{"formula": "Cu3AsSe4", "sg": "I-42m", "case": "Mg substituting for Cu (site 1 of 2), 1 in 12", "xc": "PW91", "remark": "doubtful: it includes the strain energy of another functional's geometry", "substitution energy E_sub [eV]": -2.03}
{"formula": "rhombohedral ordered AlP0.5As0.5", "sg": "R3m, No. 160", "case": "magnesium substitutional on aluminum (next to 3 As and 1 P), +0.5% (0001) biaxial strain ({111} of the parent cubic lattice), 1 out of 14 replaced", "xc": "DFT-LDA", "remark": "doubtful: it includes the strain energy of another functional's geometry", "substitution energy E_sub [eV]": 1.19}
{"formula": "In3As2Sb", "sg": "P3m1", "case": "(11-20) surface, 4.4 Å film", "xc": "GGA-PBEsol", "IP [eV]": 5.01}
{"formula": "trigonal CoNiCu(11-20) surface", "sg": "P3m1, No. 156", "case": "3.7 Å thick", "xc": "GGA-PBEsol", "electronic DOS in a window of about ±0.2 eV centered on the Fermi energy [states/eV per atom]": 1.294, "spin polarisation near the Fermi level [%]": -73.32, "largest atomic spin magnetic moment [μ_B]": 1.938}
{"formula": "MgO", "sg": "Fm-3m", "case": "N substituting for O, 1 in 27", "xc": "GGA-PBE", "unit-cell parameter a [angstrom]": 4.255, "average bond length at the dopant site (6 nearest neighbors) [angstrom]": 2.143, "relative change in mean atomic volume [%]": 0.584}
{"formula": "hexagonal Mg5In", "sg": "P-62m, No. 189", "case": "neutral magnesium monovacancy (next to 2 In and 10 Mg), 36-site supercell", "xc": "GGA-PBE", "electronic DOS in a window of about ±0.4 eV centered on the Fermi energy [states/eV per atom]": 0.372}
{"formula": "orthorhombic Cd2SnO4(010) surface", "case": "14.9 Å thick", "xc": "GGA-PBEsol", "specific surface energy [J m⁻²]": 0.96}
{"formula": "Li2Pd3Pt9Cd2", "sg": "Fmm2", "xc": "GGA-PBE", "remark": "doubtful: it includes the strain energy of another functional's geometry", "formation energy from the elements [eV/atom]": -0.27}
{"formula": "tetragonal SrCu2Sb2(100) surface", "sg": "P4/nmm, No. 129", "case": "6.8 Å thick", "xc": "r2SCAN+D4", "remark": "doubtful", "electronic DOS in a window of about ±0.2 eV centered on the Fermi energy [states/eV per atom]": 0.362}
{"formula": "monoclinic Ga2Se3", "case": "neutral gallium self-interstitial, 30-site supercell", "observed": "undoped Ga2Se3 (Cc): band gap 2.28 eV (optical absorption edge)", "xc": "r²SCAN", "computed maximum bandgap in the neighbourhood of the Fermi energy [eV]": 1.133, "computed electronic gap between occupied and empty levels [eV]": 0.000}
{"formula": "pyrite-type RuS2", "sg": "Pa-3", "case": "(001) surface, 8.4 Å film", "xc": "r²SCAN", "specific surface energy [J m⁻²]": 1.27}
{"formula": "tetragonal Ga2S2Te", "sg": "I41md, No. 109", "case": "arsenic substitutional on tellurium, 25% As-doped", "xc": "r²SCAN", "total spin moment ms of the cell [μ_B]": 1, "largest atomic spin magnetic moment [μ_B]": 0.359}
{"formula": "trigonal ordered Sn0.25Si0.75(11-20) surface", "sg": "P3m1, No. 156", "case": "H-capped slab of thickness 4.0 Å", "xc": "GGA-PBEsol", "E_surf with the bulk solid and H2 molecules as reference states [J m⁻²]": 0.172}
{"formula": "rhombohedral KYF2I2", "sg": "R3m, No. 160", "case": "2D sheet, thickness of 3 layers", "xc": "PBE+D3(BJ)", "average nearest-neighbour interatomic distance [angstrom]": 2.637, "height difference Δz between the highest and lowest atoms [angstrom]": 29.62, "average spacing between neighboring layers [angstrom]": 10.81}
{"formula": "tetragonal Zr4CoAu", "sg": "I422, No. 97", "xc": "GGA-PBE", "electronic DOS in a window of about ±0.4 eV centered on the Fermi energy [states/eV per atom]": 1.312}
{"formula": "rutile SnO2", "sg": "P42/mnm", "case": "(110) surface, 6.8 Å film", "observed": "bulk SnO2 (P42/mnm): band gap 3.5 eV (approximate)", "xc": "HSE06@PBE", "computed minimum direct band gap [eV]": 2.729}